First-principles data

Task: estimate the HSE06@PBE result for a (112̄0)-oriented trigonal MgHgSe₂ surface in P3m1 (t_film = 4.3 Å).
Answer: computed band gap 3.0 eV

Q: What does HSE06@PBE give for a (010)-oriented monoclinic TaNbO₅ surface in P2₁/m (t_film = 7.7 Å)?
A: The computed band gap is 4.3 eV.

Q: What does DFT-PBE give for a (100)-oriented T′-lanthanum cuprate surface (t_film = 6.0 Å)?
A: The computed band gap is 0.0 eV.

Task: estimate the DFT-PBE result for a (101)-oriented tetragonal tantalum disilicide surface in I4/mmm (t_film = 9.1 Å).
Answer: computed band gap 0.0 eV
Experiment gives bulk TaSi2 (P6422) a band gap of 0 eV (a metal, no gap).

Q: What does r2SCAN+rVV10 give for a sheet of alpha-tin monoxide in P4/nmm (5L)?
A: The computed band gap is 0.2 eV.
In experiments on SnO (P4/nmm), the optical gap is 4.2 eV (nanostructure, 1 layer, electron energy-loss onset).

Task: estimate the DFT-HSE06 result for orthorhombic BaSrTiSnO₆ in Pmmm (remark: doubtful: the step to a band edge, which was taken from another method's bands, may not hold here).
Answer: computed band gap 4.3 eV

Task: estimate the HSE06@PBE result for a (010)-oriented orthorhombic Hf₃ZrO₈ surface in Immm (t_film = 10.3 Å).
Answer: computed band gap 4.5 eV

Task: estimate the HSE06@PBE result for a (110) film of indium arsenide (approximately 9 Å thick).
Answer: computed band gap 1.3 eV

Task: estimate the DFT-PBEsol result for rhombohedral HfZrTa₂Nb₂V₂C₈ in R3m.
Answer: computed band gap 0.0 eV

Task: estimate the WC result for triclinic Zn₄SnGeSi₂N₈ in P1.
Answer: computed band gap 1.9 eV

Task: estimate the WC result for the (110) surface of YAlSi in Cmcm (3.7 Å film).
Answer: computed band gap 0.0 eV

Task: estimate the B3LYP result for orthorhombic strontium titanate in Amm2.
Answer: computed band gap 3.8 eV
Experiment gives SrTiO3 (perovskite) a band gap of 3.2 eV (approximate value).

Q: What does PBE+D3 give for a (100)-oriented monoclinic Te₅Se surface in P2 (t_film = 5.8 Å)?
A: The computed band gap is 0.5 eV.

Q: What does DFT-PBE give for monoclinic TaPO₅ in C2/c?
A: The computed band gap is 3.7 eV.

Task: estimate the DFT-PBE result for cubic palladium monosilicide in P2₁3.
Answer: computed band gap 0.0 eV
Measurements on PdSi (B31, Pnma) find a band gap of 0 eV (a metal, no gap).

Task: estimate the DFT-r2SCAN result for Si2SnC in P31m.
Answer: computed band gap 0.6 eV

Q: What does DFT-PBEsol give for PtNiGe2 in P21/c?
A: The computed band gap is 0.0 eV.

Q: What does DFT-HSE06 give for orthorhombic Pb₂OFCl in Cmme?
A: The computed band gap is 3.6 eV.

Task: estimate the DFT-r2SCAN result for tetragonal BaCaTi₂O₆ in P4/mmm.
Answer: computed band gap 2.2 eV

Task: estimate the DFT (LDA) result for orthorhombic As₄S₄TeSe in Imm2.
Answer: computed band gap 1.4 eV

Task: estimate the DFT (LDA) result for the (100) surface of TiMoSi2 in Imm2 (4.6 Å film).
Answer: computed band gap 0.0 eV

Q: What does r2SCAN+D3(BJ) give for a (110)-oriented cubic Li₂AuGa surface in F4̄3m (t_film = 4.4 Å)?
A: The computed band gap is 0.0 eV.

Task: estimate the DFT-PBE result for a (100)-oriented tetragonal cesium superoxide surface (t_film = 8.9 Å).
Answer: computed band gap 0.0 eV

Q: What does HSE06@PBE give for cubic aluminum nitride in F4̄3m?
A: The computed band gap is 4.6 eV.
Measurements on it find a band gap of 5.34 eV (zincblende).